At the MS0 level, wurtzite ZnTe (P6$_3$mc) (under +1.2% shear between [11$\bar{2}$0] and [0001]) shows a theoretical E$_g$ (direct) of 1.524 eV. In the lab, ZnTe (P63mc) shows a band gap of 2.3 eV (nanostructure, micro-photoluminescence of single nanowires at room temperature).
According to r²SCANh, MgSbO$_2$F (P2$_1$/m) has a theoretical E$_g$ (direct) of 4.891 eV.
At the hybrid DFT (HSE06) level, Cs$_3$Au$_2$Cl (Immm) shows a theoretical E$_g$ (direct) of 3.173 eV.
At the DFT (PBEsol) level, InAlS$_3$ (R32) shows a theoretical E$_g$ (direct) of 1.708 eV.
According to AM05, MgHgS$_2$ (P3m1) (+1.5% strain applied along the [1$\bar{1}$00] axis) has a theoretical E$_g$ (direct) of 0.500 eV.
According to MS2, BeMgZn2S4 (P-42m) (-1.5% biaxial strain in the (100) plane, other dimensions held) has a theoretical E$_g$ (direct) of 3.508 eV.
According to DFT (PBEsol), CdIn$_2$S$_4$ (I$\bar{4}$2m) has a theoretical E$_g$ (direct) of 1.268 eV. In experiments on CdIn2S4 (phase not stated), the smallest direct gap is 2.65 eV (77 K, photovoltaic effect).
At the HSEsol level, beta-V2O5 (P21/m) (+2.4% uniaxial strain along [100]) shows a theoretical E$_g$ (direct) of 3.235 eV. When unstrained V2O5 (Pmmn) is measured, the smallest direct gap is 2.3 eV (powder, diffuse reflectance).
At the HSE12s level, Sr$_3$CaF$_8$ (I4/mmm) shows a theoretical E$_g$ (direct) of 9.638 eV.
At the hybrid DFT (HSE06) level, Sr$_2$BiNbO$_6$ (C2/m) shows a theoretical E$_g$ (direct) of 3.134 eV.
At the hybrid DFT (HSE06) level, BaSrInAsO$_6$ (F$\bar{4}$3m) shows a theoretical E$_g$ (direct) of 2.079 eV.
At the HLE16 level, Bi2OS2 (C2/m) shows a theoretical E$_g$ (direct) of 2.041 eV. When Bi2OS2 (tetragonal layered, CeOBiS2 type, P4/nmm) is measured, the band gap is 0.99 eV (powder, diffuse reflectance).
At the hybrid DFT (HSE06) level, LiCd$_2$GaTe$_4$ (I$\bar{4}$2m) shows a theoretical E$_g$ (direct) of 2.075 eV.
According to HSE06+D3, BS (Fmm2) (with the lattice vectors of BSe) has a theoretical E$_g$ (direct) of 3.709 eV.
At the SCAN level, ScAsO$_3$ (R3m) shows a theoretical E$_g$ (direct) of 4.794 eV.
At the DD-r²SCANH level, PdSe$_2$I$_6$ (P$\bar{1}$) (at 4 gigapascals) shows a theoretical E$_g$ (direct) of 0.790 eV.
At the hybrid DFT (HSE06) level, In$_2$AlGaSe$_6$ (P1) shows a theoretical E$_g$ (direct) of 1.915 eV.
At the hybrid DFT (HSE06) level, Cu$_2$CdSnSe$_3$Te (Cm) (-1.5% biaxial strain parallel to (010), zero out-of-plane strain) shows a theoretical E$_g$ (direct) of 0.750 eV, an E$_{strained}$ − E$_{unstrained}$ of 5.229 meV per atom and an average in-plane stress (σ$_{xx}$ + σ$_{yy}$)/2 (tensile > 0) of -2.112 GPa.
According to DSH, Ba$_3$Sb$_2$O$_8$ (R$\bar{3}$m) ((0001)-plane biaxial strain: +1.2%) has a theoretical E$_g$ (direct) of 6.441 eV.
According to revM11, BaCa$_2$Sb$_2$ (P$\bar{3}$m1) has a theoretical E$_g$ (direct) of 6.482 eV.
At the B1WC level, Cd$_4$ZnTe$_5$ (I$\bar{4}$m2) shows a theoretical E$_g$ (direct) of 1.471 eV. In experiments on Cd4ZnTe5 (alloy, F-43m), the band gap is 1.57 eV (300 K, optical transmission cut-on).
According to PBEsol+D3(BJ), rhombohedral LaAlO$_3$ (R$\bar{3}$c) (under +0.75% shear between [1$\bar{1}$00] and [11$\bar{2}$0]) has a theoretical E$_g$ (direct) of 3.764 eV. When unstrained LaAlO3 (R-3c) is measured, the band gap is 5.6 eV (single crystal, optical measurement).
According to HISS, AgGaGeO$_4$ (I$\bar{4}$) has a theoretical E$_g$ (direct) of 4.256 eV.
According to DFT (PBEsol), ZnGaAlS$_2$O$_2$ (C2) has a theoretical E$_g$ (direct) of 1.607 eV.
At the AM05 level, CaBiS2Cl (C2/m) shows a theoretical E$_g$ (direct) of 2.258 eV.
At the GW (G₀W₀@HSE06) level, Al$_2$Se$_5$ (I4/m) (+1% strain applied along the [100] axis) shows a theoretical E$_g$ (direct) of 2.953 eV.
According to PBEsol0+SOC, BaSrS$_2$O$_8$ (R$\bar{3}$) (at 15 gigapascals) has a theoretical E$_g$ (direct) of 9.572 eV.
At the DD-r²SCANH level, TiO$_2$ (I4/m) (with the lattice vectors of GeO$_2$) shows a theoretical E$_g$ (direct) of 5.133 eV. Experimentally, unstrained TiO2 (anatase, I41/amd) has a smallest direct gap of 3.5 eV.
According to hybrid DFT (HSE06), pyroxene-type BiGaO$_3$ ((010)-plane biaxial strain: +0.75%) has a theoretical E$_g$ (direct) of 3.135 eV.
At the M05-2X level, InGa$_3$Al$_2$Sb$_6$ (P3m1) shows a theoretical E$_g$ (direct) of 2.926 eV.
According to HISS, MgCd$_5$S$_2$Te$_4$ (P3m1) (at 3 gigapascals) has a theoretical E$_g$ (direct) of 1.468 eV.
At the DFT (PBEsol) level, SbTeS (C2/m) shows a theoretical E$_g$ (direct) of 0.581 eV.